Computed values

Formula & Space group & System & Functional & Result & experiment \\
\hline
GeSi$_7$ & P$\bar{4}$3m & - & PET-OMat-S (machine-learned potential) & formation energy per atom 0.01 eV atom⁻¹ & - \\
MgAg$_2$In & Fm$\bar{3}$m & - & vdW-DF-C09 & volume 18.6 A^3/atom & - \\
barium dichloride & Pnma & biaxial ε$_∥$ = -0.75%, (100) plane & GGA-PBEsol & longest Cl bond length in the first coordination shell 3.799 angstrom; strain perpendicular to the (100) plane 0.745 % & - \\
sodium bisulfide & P2$_1$/m & - & GGA-PBEsol & calculated density 1.881 g/cm3; average nearest-neighbour interatomic distance 1.772 angstrom; lattice constant a 3.803 angstrom; b-axis lattice constant 4.504 angstrom; c-axis lattice parameter 5.857 angstrom; angle β between the conventional lattice vectors a and c 99.44 ° & a = 3.916, b = 4.454, c = 5.938 Å (4 K, neutron powder diffraction, on the paper's own axes); NaHS (rhombohedral, R-3m): density = 1.79 g/cm³ \\
AgInSn & F$\bar{4}$3m & - & PET-OMAD-S (machine-learned potential) & volume 25.2 A^3/atom & - \\
PbAsO$_3$ & Fm$\bar{3}$m & external pressure of 8 GPa & GGA-PBEsol & lowest Γ-point phonon frequency excluding acoustic modes (imaginary reported as negative) -110.2 1/cm & - \\
In$_5$PAs$_4$ & Cm & (001) biaxial strain, ε$_∥$ = -4.5%, ε$_⊥$ = 0 & PET-OMat-S (machine-learned potential) & strain energy per atom 47.64 meV/atom; mean biaxial stress (tension positive) -6.432 GPa & - \\
MnFeCo$_2$Ni$_4$ & Pmm2 & +1.2% uniaxial strain parallel to [001] & GGA-PBEsol & volume 10.7 A^3/atom & - \\